Simulation summary

| crystal | symmetry | system | functional | remark | result | measured |
|---|---|---|---|---|---|---|
| L12 Pd₃Ti | No. 221 | -3% (111) biaxial strain | DFT-r2SCAN | - | average volume per atom 14.2 Å³ per atom | unstrained Pd3Ti (Pm-3m): volume = 13.94 Å³/atom (diffraction) |
| Ga₃In₄P₃As₄ | No. 160 | - | DFT-PBEsol | - | average volume per atom 24.6 Å³ per atom | - |
| Sn₃CdSe₄ | No. 166 | R3m ordering, 12% unlike pairs | SOGGA | doubtful: it includes the strain energy of another functional's geometry | ΔE relative to the R3̄m configuration -7.442 meV atom⁻¹ | - |
| PtPd₂Co₂ | No. 107 | - | PBEsol+DMFT | - | theoretical energy band gap 0.00 eV | - |